First-principles data

C14H14N4O4 (space group P-1) by r²SCAN+rVV10 => volume per atom 9.0 Å3/atom; vs measured: volume 9.93 Å³/atom (298 K, diffraction)
Co5Ni3 (space group Cmmm, no. 65) by GGA-PBEsol => volume per atom 10.4 Å3/atom
ordered Sn1.5Si1.5C4 (space group R3m, no. 160) by MACE-MPA-0 (machine-learned potential) => volume per atom 12.3 Å3/atom
zirconium dichloride (ZrCl2) (space group Fmm2, no. 42) by r²SCAN+rVV10 => volume per atom 21.6 Å3/atom; vs measured: ZrCl2 (R3m): volume 21.33 Å³/atom (diffraction)
Zr2CoN2 (space group I4/mmm, no. 139) by MACE-MPA-0 (machine-learned potential) => volume per atom 12.2 Å3/atom
TaMn2Ga (space group P4/mmm), +2.4% biaxial strain in the (001) plane by PET-OMat-S (machine-learned potential) => volume per atom 13.9 Å3/atom
RbBeP (space group P63/mmc, no. 194) by r2SCAN meta-GGA => volume per atom 22.4 Å3/atom
Ga2SeTe2 (space group R3m, no. 160) by r²SCAN+rVV10 => volume per atom 25.6 Å3/atom